With DFT (PBE), we obtain for Ge2Bi2Te5 in Cm an average volume per atom of 33.7 Å3/atom.

Calculations on a sheet of Ti3Se5S with GFN1-xTB (tight binding) (remark: doubtful: so small a gap may close between the k-points) yield a calculated band gap of 0.04 eV.

Calculations on Fe3CoB4 in Imm2, no. 44 (+0.5% [100] uniaxial strain) with DFT (PBE) yield an electronic density of states near the Fermi level (within about 0.2 eV) of 0.561 states/eV per atom, a spin polarisation near the Fermi level of -54.90 %, a maximum site-projected spin moment of 1.627 Bohr magnetons, a strain-induced change in total energy of 0.173 meV per atom and a longitudinal stress in uniaxial tension (+) or compression (−) of 1.583 GPa.

Calculations on NaCuO in I4/mmm, no. 139 (-3% (100) biaxial strain) with DFT (PBE) yield a harmonic mean of the directional hole effective masses of 3.590 m₀, a strain-induced change in total energy of 7.696 meV per atom and an average in-plane normal stress (+ tensile, − compressive) of -2.585 GPa.

With HSE06 hybrid DFT, we obtain for SnGe3Se4 in Cc, no. 9 a calculated band gap of 1.15 eV.

Calculations on a nanosheet of SnPtS2Se2 with LDA (VWN) yield a calculated band gap of 0.81 eV.

Calculations on PdAuSn8 in C222, no. 21 (shear strain of +2.25% between the [001] and [100] directions) with DFT (PBE) yield a shear stress τ of 0.568 GPa.

With DFT (PBE), we obtain for ScZrCoGe4 in Cmcm, no. 63 a formation enthalpy of -0.57 eV/atom.

With rigid-ion Morse (force field), we obtain for SrCaSn2O6 in Pmma, no. 51 (ordered Pmma structure with 33% unlike-atom pairs) an average volume per atom of 12.9 Å3/atom.

Calculations on InAlO3 in C2/m, no. 12 with HSE06@PBE yield a calculated smallest valence-to-conduction band gap at the same k-point of 4.113 eV.

With MACE-MPA-0 (machine-learned potential), we obtain for MgZn5Se6 in R3, no. 146 a VRH shear modulus G of 22.75 GPa, an aggregate Young's modulus Y (VRH) of 59.89 GPa, an elastic modulus C11 of 88.28 GPa, an elastic modulus C12 of 43.82 GPa, an elastic modulus C13 of 32.23 GPa and an elastic modulus C33 of 95.92 GPa.

With MACE-MPA-0+D3(BJ) (machine-learned potential), we obtain for Ga2TeSe in P-6m2 a formation enthalpy of -0.45 eV/atom.

Calculations on Co3BN3 in P4/mmm, no. 123 with SevenNet-0 (machine-learned potential) (remark: not the ground state) yield a formation enthalpy of 0.20 eV/atom.

Calculations on La6ZnSnC2 in P4/mmm with DFT (PBEsol) yield an electronic density of states near the Fermi level (within about 0.2 eV) of 0.933 states/eV per atom.

With DFT (PBE), we obtain for α-GaPO4 (+1% (0001) biaxial strain) an average volume per atom of 13.8 Å3/atom. Measurements on unstrained GaPO4 (P3121) find a volume of 12.74 Å³/atom (293 K, diffraction).

With DFT (PBEsol), we obtain for In6GaTe6Se in R3m, no. 160 ((0001) biaxial strain, ε∥ = +2%, ε⊥ = 0) a mean distance to the closest neighbouring atom of 3.046 Å, a minimum distance from Se to its nearest neighbors of 2.917 Å and a longest Se–X distance (X = first-shell neighbor) of 2.927 Å.

Calculations on a nanosheet of SnSe2 (uniaxially strained in-plane by -1.2%, normal to a shortest lattice vector) with r2SCAN meta-GGA yield an E_vac − E_CBM of 5.36 eV.

Calculations on Mo2PtAg in Pmm2, no. 25 (-3.6% [010] uniaxial strain) with DFT (PBEsol) yield an electronic density of states near the Fermi level (within about 0.2 eV) of 0.545 states/eV per atom.

Calculations on La2MnCoPb2 in P-4m2, no. 115 with DFT-LDA yield a net magnetization of 0.60 μ_B/atom.

Calculations on Li2TaNbO6 in R3, no. 146 (+2.4% [1-100] uniaxial strain, lateral dimensions fixed) with DFT (PBEsol) yield a mean distance to the closest neighbouring atom of 1.936 Å, a minimum distance from Li to its nearest neighbors of 2.056 Å and a longest Li–X distance (X = first-shell neighbor) of 2.323 Å.

Calculations on BiBr3 in P6322, no. 182 (-4.5% (0001) biaxial strain) with HSE06@PBE yield a calculated band gap of 2.36 eV.

With r2SCAN meta-GGA, we obtain for Co4Pt2TiNiAl8 in Imm2, no. 44 an electronic density of states near the Fermi level (within about 0.4 eV) of 0.478 states/eV per atom.

Calculations on chalcopyrite AgGaS2 in I-42d, no. 122 with PET-OMat-S (machine-learned potential) yield a VRH shear modulus G of 20.22 GPa, an aggregate Young's modulus Y (VRH) of 54.56 GPa, an elastic modulus C11 of 80.31 GPa, an elastic modulus C12 of 53.33 GPa, an elastic modulus C13 of 51.35 GPa and an elastic modulus C33 of 71.86 GPa. When it is measured, the shear modulus is 19 GPa, the Young's modulus is 52 GPa, the C11 is 87.9 GPa (tetragonal, single crystal, 298 K), the C12 is 58.4 GPa (tetragonal, single crystal, 298 K), the C13 is 59.6 GPa (average of published measurements) and the C33 is 75.8 GPa (chalcopyrite, Brillouin scattering).

Calculations on NiAl5 in C2/m, no. 12 ((001) biaxial strain, ε∥ = +4.5%, ε⊥ = 0) with PET-OMat-S (machine-learned potential) yield a strain-induced change in total energy of 33.44 meV per atom and an average in-plane normal stress (+ tensile, − compressive) of 7.050 GPa.